Computed values

| Compound | Symmetry | Case | Method | Result | measured |
|---|---|---|---|---|---|
| BeO | Pm-3n | at 5 GPa | r2SCAN | volume 8 Å³ per atom | BeO (P63mc) at ambient pressure: volume = 6.90 Å³/atom (diffraction) |
| VTe4 | C2/c | - | r2SCAN | magnetic moment 0.2 μB per atom | - |